[HSE06] simple cubic Sn: mean atomic volume = 28.4 Å³ per atom [experimental value: Sn (I41/amd): volume 27.06 Å³/atom (298 K, diffraction)]
[PET-OMat-S (machine-learned potential)] Y2Ag2Ga3 (C2/m): Voigt–Reuss–Hill shear modulus = 32.30 GPa, Hill-averaged Young's modulus = 84.54 GPa, Hill-averaged Poisson ratio = 0.309, longitudinal wave speed cL in a polycrystal = 4.101 km s⁻¹, transverse sound velocity vt of the polycrystalline aggregate = 2.157 km s⁻¹, elastic Debye temperature θD = 262.0 K
[r2SCAN+rVV10] CaNb2In4 (I4/mmm): ΔEf = -0.24 eV/atom
[r2SCAN+D3(BJ)] C3H20N4Se10 (Fmm2): ΔEf = -0.06 eV/atom
[SG4] ordered Si0.5Sn0.5 (P4_122): ΔEf = 0.15 eV/atom
[PET-MAD-S 1.6 (machine-learned potential)] Pb (Im-3m), +0.5% uniaxial strain along [001]: total energy per atom referenced to zero strain = -0.050 meV per atom, longitudinal stress in uniaxial tension (+) or compression (−) = -0.077 GPa
[HSE06+D3(BJ)] C34H20F4O2 (P-1), at 6 gigapascals (remark: doubtful): CBM effective mass = 2.18 m_0
[rev-vdW-DF2] MnSe (P-3m1), -1% equibiaxial strain in (0001): maximum local spin moment = 3.572 μB, median ħω of optical transitions = 2.865 eV, total energy per atom referenced to zero strain = 1.022 meV per atom, avg. in-plane stress (+ = tension) = -0.696 GPa
[HSE06] H8N2ClF (F-43m), at 2.5 GPa (remark: doubtful: two programs disagree under PBEsol): directionally averaged hole effective mass (harmonic mean) = 1.695 m_0
[r2SCANh] C4H20Cl6Ir2O6 (P-1): calculated direct band gap = 3.438 eV
[optPBE-vdW] LuAlH6 (R-3m), at 4 gigapascals: mean atomic volume = 7.8 Å³ per atom
[rev-vdW-DF2] V2ZrS4Te2 (P-3m1): average DOS within approximately ±0.2 eV of the Fermi level = 0.540 states/eV per atom, spin polarization near the Fermi level = 53.14 %, maximum local spin moment = 1.054 μB